With GGA-PBEsol, we obtain for Zr4Ge3Sn (space group P3m1) (+1.2% biaxial strain in the (0001) plane) an average volume per atom of 21.6 Å³/atom.
Calculations on AgVO2 (space group P41212) with PBE+U yield an average volume per atom of 15.4 Å³/atom.
Calculations on orthorhombic MoRu11 (space group No. 25) with GGA-PBE yield an average volume per atom of 13.9 Å³/atom.
Calculations on Cd2SSe (space group P-4m2) (P-4m2 order with 67% unlike pairs) with Stillinger-Weber (force field) yield an average volume per atom of 26.2 Å³/atom.
With GGA-PBE, we obtain for monoclinic ordered Ga0.5Al0.5N (space group No. 8) (-3.6% isotropic strain within the (100) plane) an average volume per atom of 10.6 Å³/atom.
Calculations on CuAu-ordered InGaSb2 (space group P-4m2) (+2% uniaxial strain along [110]) with GGA-PBEsol yield a unit-cell parameter a of 4.497 Å, a unit cell dimension c of 6.284 Å, a theoretical density of 5.595 g/cm3, a mean NN distance of 2.714 Å, a shortest bond length from Sb to its first coordination sphere of 2.683 Å and a longest center-to-vertex distance in the Sb coordination polyhedron of 2.806 Å.
With vdW-DF-cx, we obtain for CsGeFI2 (space group Pm) a harmonic average of the effective mass of holes over crystal directions of 0.238 mₑ.
Calculations on Mo3WSe8 (space group Imm2) with GFN1-xTB (tight binding) yield an average volume per atom of 19.7 Å³/atom.
Calculations on a 2D sheet of CaCl4Mg with HSE06 hybrid DFT yield an ionization energy of 9.17 eV.
Calculations on YScTa2O8 (space group P2) (-1% uniaxial strain along [010]) with MACE-MPA-0 (machine-learned potential) yield an average volume per atom of 12.5 Å³/atom.
Calculations on tetragonal C3Si (space group No. 115) with GGA-PBEsol yield a polycrystalline shear modulus in the Voigt-Reuss-Hill approximation of 264.1 GPa, an E_VRH of 607.3 GPa, a stiffness matrix element C11 of 655.3 GPa, a stiffness matrix element C12 of 25.37 GPa and a stiffness matrix element C13 of 143.6 GPa.
With GGA-PBEsol, we obtain for hexagonal S2ScTa (space group No. 187) an E_form of -1.12 eV atom⁻¹.
With GGA-PBEsol, we obtain for rhombohedral CSi3 (space group No. 160) (-3% strain along [0001], no Poisson relaxation) (remark: doubtful: the k-mesh, or the interpolation on it, may be too coarse; without LO-TO splitting) a highest-frequency Γ mode without LO–TO splitting of 754 cm-1.
Calculations on LaIn2 (space group Imma) with PW91 yield a mean density of states in a window of roughly ±0.2 eV centred on E_F of 0.771 states/eV per atom.
With GGA-PBE, we obtain for orthorhombic CCaO3 (space group No. 62) (uniaxially strained by -2% along [001]) a longest center-to-vertex distance in the Ca coordination polyhedron of 2.399 Å and a strain averaged over the two transverse directions of 0.735 %.
Calculations on trigonal Al2Ge2La (space group No. 164) (+1.5% isotropic strain within the (0001) plane) with GGA-PBEsol (remark: without LO-TO splitting) yield a highest-frequency Γ mode without LO–TO splitting of 279 cm-1.
Calculations on GeWO5 (space group I4mm) with GGA-PBE yield an average volume per atom of 16.8 Å³/atom.
In experiments on NaNbO2 (P63/mmc), the volume is 11.01 Å³/atom (diffraction). Calculations on NaNbO2 (space group P3m1) with MACE-MPA-0 (machine-learned potential) (remark: doubtful: it relaxed to a cell whose proportions differ from the given one's by over 8%) yield an average volume per atom of 11.8 Å³/atom.
With PBEsol+D3(BJ), we obtain for a 2D sheet of BiSb3Te6 (ε_biax = +1.5% in plane) an electron band mass of 0.09 mₑ.
With MACE-MPA-0 (machine-learned potential), we obtain for tetragonal LaO6RbRu2 (space group No. 123) a polycrystalline shear modulus in the Voigt-Reuss-Hill approximation of 57.30 GPa, an E_VRH of 154.8 GPa, a stiffness matrix element C11 of 222.5 GPa, a stiffness matrix element C12 of 137.2 GPa, a stiffness matrix element C13 of 139.6 GPa and a stiffness matrix element C33 of 286.2 GPa.
With r2SCAN meta-GGA, we obtain for trigonal IrRu6 (space group No. 164) (-0.8% isotropic strain within the (10-10) plane) a mean density of states in a window of roughly ±0.4 eV centred on E_F of 0.802 states/eV per atom, an E(ε) − E(0) of 3.936 meV per atom and a direction-averaged in-plane stress σ_ip (positive for tension) of -5.790 GPa.
Calculations on tetragonal Al2Ga2Pr (space group No. 139) with GGA-PBE yield an average volume per atom of 20.0 Å³/atom.
With PW91, we obtain for a sheet of CuAlTe2 an electron band mass of 0.20 mₑ.
With GGA-PBEsol, we obtain for tetragonal GeO6SnTi2 (space group No. 123) a lowest optical phonon frequency at Γ (imaginary shown as negative) of -219.8 cm-1.
With GW (G0W0@PBE), we obtain for orthorhombic ordered Hf0.5Zr0.5O2 (space group No. 65) (ε_biax = +1.5% in the (001) plane, all other strains zero) a computed band-gap energy of 5.02 eV.
Calculations on orthorhombic NbSe5Ta (space group No. 38) (under 1.5 GPa) with LAK yield a mean density of states in a window of roughly ±0.2 eV centred on E_F of 0.548 states/eV per atom.
With MACE-MPA-0+D3(BJ) (machine-learned potential), we obtain for monoclinic AlIn2Sb3 (space group No. 9) an E_form of -0.06 eV atom⁻¹.
Calculations on orthorhombic Co2Fe5 (space group No. 69) (-2.4% isotropic strain within the (001) plane) with PET-OMat-S (machine-learned potential) yield an average volume per atom of 11.0 Å³/atom.
With r2SCAN meta-GGA, we obtain for cubic Co3Ni5Sn4Ti4 (space group No. 215) (remark: doubtful: it includes the strain energy of another functional's geometry) an E_form of -0.35 eV atom⁻¹.
With rev-vdW-DF2, we obtain for SnPbSeTe (space group P4/mmm) (+3% uniaxial strain along [001], other dimensions held) a computed band-gap energy of 0.00 eV.
Calculations on trigonal Ba2CaO9Ti3 (space group No. 164) with MACE-MPA-0+D3(BJ) (machine-learned potential) yield an average volume per atom of 12.4 Å³/atom.
With GGA-PBEsol, we obtain for monoclinic B4Fe2NiPt (space group No. 6) (ε_biax = -3% in the (001) plane, all other strains zero) a mean density of states in a window of roughly ±0.2 eV centred on E_F of 0.361 states/eV per atom, an electron spin polarization in an energy window around E_F of -38.71 %, a maximum local spin moment of 0.463 μB, an E(ε) − E(0) of 36.74 meV per atom and a direction-averaged in-plane stress σ_ip (positive for tension) of -24.96 GPa.